DFT results

| formula | symmetry | case | experimental value | functional | isotropically averaged electron mobility μe at 300 K [cm²/(V s)] | electron mobility μn (avg. in strained plane, T = 300 K) [cm²/(V s)] | electron mobility perpendicular to the strained plane at 300 K [cm²/(V s)] | direction-averaged hole drift mobility at 300 K [cm²/(V s)] | average hole drift mobility in the plane of strain at 300 K [cm²/(V s)] | 300 K hole mobility in the direction normal to the strained plane [cm²/(V s)] |
|---|---|---|---|---|---|---|---|---|---|---|
| ordered Ga0.5Al0.5N | R3m, rhombohedral | +0.8% biaxial strain in the (0001) plane | Ga0.5Al0.5N (alloy, P63mc): electron mobility = 33.6 cm²/(V s) (film, doped, 1.4e+18 carriers per cm³, 295 K, Hall mobility, van der Pauw Hall effect); Ga0.5Al0.5N (alloy, wurtzite, P63mc): hole mobility = 2.7 cm²/(V s) (film, 2.2e+17 carriers per cm³, p-type, Mg-doped, on AlN/sapphire template) | PBEsol on HSE06 bands + SOC | 1379 | 1405 | 1325 | 53.97 | 71.51 | 18.90 |